DFT results

r2SCAN+rVV10 gives C₁₅Bi₂O₁₅W₃ (space group P1̄) a lattice parameter a of 6.790 Å, a unit-cell parameter b of 10.68 Å, a cell length c of 16.89 Å, a calculated density of 3.957 g/cc, an avg. NN distance r_NN of 1.316 Å and a shortest O–neighbor distance in the first coordination shell of 1.144 Å. When C15Bi2O15W3 (P-1) is measured, a = 6.927, b = 10.853, c = 17.25 Å (X-ray diffraction, on the paper's own axes).

MS1 gives RuPdAs (space group F4̄3m) (keeping the RuPdP lattice) a density of states within about 0.2 eV of the Fermi energy of 0.338 states/eV per atom and a mean magnitude of the group velocity on the Fermi surface of 8.244 10⁵ m/s.

DFT-PBEsol predicts that NbP₂ (space group C2/m) (under biaxial strain of -2% in the (010) plane) has a strain-induced change in total energy of 16.81 meV per atom and a mean in-plane normal stress in the tension-positive convention of -8.778 GPa.

PET-OMat-S (machine-learned potential) gives MoAu₄ (space group C2/m) (under biaxial strain of +1% in the (010) plane) a strain-induced change in total energy of 0.829 meV per atom and a mean in-plane normal stress in the tension-positive convention of 0.673 GPa.

PET-OMat-S (machine-learned potential) predicts that Sr₂ScAuS₆ (space group Fm3̄m) (remark: without LO-TO splitting) has a highest-frequency Γ mode without LO–TO splitting of 388 cm^-1.

G0W0+BSE gives TlRbLa₂O₄ (space group P6̄m2) (remark: doubtful) a binding energy of the lowest zero-momentum exciton of 0.563 eV and a lowest bright exciton energy of 2.518 eV.

SevenNet-l3i5 (machine-learned potential) predicts that Pt₃Al₄ (space group R3̄m) has a formation energy of -1.01 eV per atom.

DFT-r2SCAN predicts that Nb₅Mn (space group P4/mmm) has a lattice parameter a of 3.196 Å, a cell length c of 9.821 Å, a calculated density of 8.597 g/cc, an avg. NN distance r_NN of 2.760 Å, a shortest Mn–neighbor distance in the first coordination shell of 2.705 Å and a distance from Mn to its farthest first-shell neighbor of 2.705 Å.